DFT results

Within HSE, Ca₂MnI₆ (#148) is found to have a total magnetic moment per atom of 0.56 μB/atom.
CaOF (#12) ((001)-plane biaxial strain: +1.2%) was studied in r2SCAN+rVV10, where its average volume per atom equals 13.1 A^3/atom.
Within vdW-DF3-opt2, Ba₂Ru₂AsPF₂ (#74) (+3% shear, axes [100] and [001]) is found to have an energy difference ΔE with respect to the unstrained lattice of 2.207 meV atom⁻¹ and a shear stress of 1.181 GPa.
C₈H₂₂N₂O₂₀ (#2) (at 3 GPa) was studied in rVV10, where its average volume per atom equals 7.7 A^3/atom. Experimentally, C8H22N2O20 (P-1) at ambient pressure has a volume of 8.80 Å³/atom (100 K, diffraction).
Hg₄ZnSe₂Te₃ (#160) was studied in SevenNet-0 (machine-learned potential) (remark: without LO-TO splitting), where its highest Γ-point phonon frequency equals 162 cm^-1.
Within EAM (force field), Ti2Ag5 (I4/mmm) is found to have a bulk modulus B0 of 98 GPa.
Within GGA-PBEsol, ordered Mg₀.₅Hg₀.₅S (#8) ((001)-plane biaxial strain: -1%) is found to have a calculated band gap Eg of 1.06 eV.
VAu (R-3m) was studied in GGA-PBEsol (remark: doubtful), where its electronic density of states near the Fermi level (within about 0.2 eV) equals 1.196 states/eV per atom.
Within HSE, RhNi3Al4 (P4/mmm) is found to have a calculated band gap Eg of 0.00 eV.
YLuSc₂O₆ (#164) was studied in GGA-PBEsol, where its me* equals 0.88 m_e.
FeCoAl₂ (#141) was studied in EAM (force field), where its G_VRH equals 37.74 GPa, its Hill-averaged Young's modulus equals 102.2 GPa, its maximum phonon frequency at Γ (simulation cell) equals 344.7 cm^-1, its energy relative to the P4/mmm ordering with 33% unlike pairs equals -1.925 meV atom⁻¹, its ν (Hill average) equals 0.354 and its longitudinal wave speed cL in a polycrystal equals 5.607 km/s.
Cs₄TiVF₁₀ (#12) was studied in r²SCAN (remark: doubtful: it includes the strain energy of another functional's geometry), where its E_f equals -3.29 eV atom⁻¹.
Sn₄PbCdSe₆ (#12) was studied in MS-B86bl, where its E_f equals -0.37 eV atom⁻¹.
BaSrZr₂O₆ (#160) (at 20 GPa) was studied in r²SCAN, where its average volume per atom equals 13.2 A^3/atom.
TaNi₄Al₅ (#123) was studied in GGA-PBEsol, where its average volume per atom equals 12.6 A^3/atom.
Within PET-MAD-S 1.6 (machine-learned potential), CaWS₄ (#13) (remark: without LO-TO splitting) is found to have a highest Γ-point phonon frequency of 469 cm^-1.
Within PET-OMat-S (machine-learned potential), TiMnCoSn (#216) is found to have a bulk modulus B0 of 161 GPa.
Within r²SCAN, ErFeGa₅ (#123) (remark: doubtful: it includes the strain energy of another functional's geometry) is found to have an E_f of -0.40 eV atom⁻¹.
Ce₂PdPt₅Al₄ (#65) was studied in r²SCAN, where its total magnetic moment per atom equals 0.18 μB/atom.
Within r²SCAN, VTl₂F₄ (#139) ((110)-plane biaxial strain: -3%) is found to have an average volume per atom of 16.6 A^3/atom.
ruthenium monosilicide (#194) was studied in HSE (remark: doubtful), where its mean magnitude of the group velocity on the Fermi surface equals 2.701 10⁵ m/s.
Within r²SCAN, Au₈Ag₂InGa (#12) (atomic ordering with Immm symmetry) (remark: doubtful: it includes the strain energy of another functional's geometry) is found to have an energy relative to the ordered C2/m structure of -0.172 meV atom⁻¹.
Within GW (G0W0 from r2SCAN), alpha-perfluoromethane (+1.5% (001) biaxial strain, out-of-plane dimension fixed) is found to have a calculated min. direct gap of 14.64 eV.
Within GGA-PBEsol, Co₃AgPd₂Sb₆ (#148) is found to have an electronic density of states near the Fermi level (within about 0.4 eV) of 0.621 states/eV per atom.